{"formula": "Cu₂BeSiTe₄", "sg": "No. 82", "xc": "DD-RSH-CAM with spin-orbit coupling", "calculated difference between the lowest direct and fundamental band gaps (E_dir − Eg) in DD-RSH-CAM [eV]": 0.36}
{"formula": "titanium dioxide", "sg": "No. 60", "experiment": "TiO2 (anatase, I41/amd): smallest direct gap = 3.98 eV (experiment quoted from earlier work)", "xc": "HSE", "calculated direct gap Eg^dir [eV]": 3.70}
{"formula": "Mg4CdV3F16", "sg": "Imm2", "case": "(100) surface", "xc": "r2SCAN+U", "ionization potential (IP) [eV]": 4.5}
{"formula": "Sm₂Ni₂In (010) surface", "sg": "No. 65", "xc": "r²SCAN", "remark": "on the Sm side of (010), nearest to Ni and Sm", "r²SCAN co-adsorption energy of adjacent CH₄ fragments [eV]": -0.42}